Computed values

formula  space group  case  method  remark  theoretical band gap [eV]  observed
FePb2C6P6  P-3  -  r2SCAN+rVV10  -  0.86  -
Cs2PbBr4  C2/m  using the Rb2PbBr4 cell parameters  HSE  -  3.85  -
TaPt2S4Te2  C2/m  (001) biaxial strain, ε∥ = +4.5%, ε⊥ = 0  HSE  -  0.00  -
Sr2PtH4  I4/mmm  -  HSE  -  1.40  -
Cs2Ca2AsSb  P4mm  -  M06-2X  -  3.91  -
Pt5CuP  P4/mmm  -  HSE  -  0.00  -
Hf4IrRh3As4  P-43m  -  DFT-LDA  -  0.32  -
C2N2Te2Se  Pnma  at p = 1 GPa  PBE0-1/3  -  3.13  -
Cd2Hg3ZnS6  Cm  at 4 GPa  HSE  -  1.39  -
NbW3Se7Te  P3m1  [1-100] axis strained uniaxially by +3%  r2SCAN+D3(BJ)  -  0.00  -
Na4KI5  R-3m  on the lattice of Na4AgI5  r²SCAN  -  4.67  -
In4P2BiSb  Pmm2  [100] axis strained uniaxially by -1.5%  LDA (VWN)  -  0.00  -
Ca4BiTe2Br  P2  -  HSE  -  1.67  -
VBSbO  P4/nmm  -  MS2  -  0.00  -
FeCoPtNi  P2/m  +2% equibiaxial strain in (100)  GGA-PBEsol  -  0.00  -
FeMg6Ge2  P-62m  -3% biaxial strain in the (11-20) plane  PBEsol+DMFT  -  0.00  -
BaLuCuCoO5  P4mm  -  sX-LDA  doubtful: the run may have ended in a false, metastable or unconverged electronic or spin state  0.00  -
SrMg4O5  C2/m  -  HSE  -  5.14  -
NiAs-type BaO  P63/mmc  -1% biaxial strain in the (10-10) plane  GGA-PBEsol  -  2.32  unstrained BaO (rocksalt, Fm-3m): band gap 4.0 eV
alpha-cristobalite germanium dioxide  -  [110] axis strained uniaxially by -2.4%  GGA-PBEsol  -  3.38  unstrained GeO2 (amorphous): optical gap 5.6 eV (absorption edge, fused glass)
Sr2FeTaO6  Fm-3m  -  MS0  -  1.08  Sr2FeTaO6 (alloy, Pnma): band gap 2.08 eV (nanostructure, diffuse reflectance)
AgLiWO4  C2  ordered variant in C2  GGA-PBEsol  -  0.22  -
TaCrAl6  P4/mmm  -  HSE  -  0.00  -
Al2Ga2N3As  P3m1  -  DFT-LDA  -  0.00  -
Fe2B  I4/mcm  at 4.5 GPa  PBEsol+DMFT  -  0.00  Fe2B (I4/mcm) at ambient pressure: band gap 0 eV (a metal, no gap)
RbTe  Pbam  [100] axis strained uniaxially by +1.6%  GGA-PBEsol  -  0.83  -
In3Al2P5  C2/m  (001) biaxial strain, ε∥ = +2.4%, ε⊥ = 0  GGA-PBEsol  -  0.00  In3Al2P5 (alloy, P63mc): band gap 2.23 eV (nanostructure, 300 K, photoluminescence)
γ-MoC  P-6m2  -1% uniaxial strain along [1-100]  HSE  -  0.00  unstrained MoC (NaCl type, Fm-3m): band gap 0 eV (a metal, no gap)
CrTi5MoN7  R3m  -  GGA-PBEsol  -  0.00  -
LaYO3  R-3  at 6 GPa  HSE  -  5.56  -
TaNbC2  P-3m1  -  r²SCAN  -  0.00  -
AgCuAl4  C2/m  -  GGA-PBEsol  -  0.00  -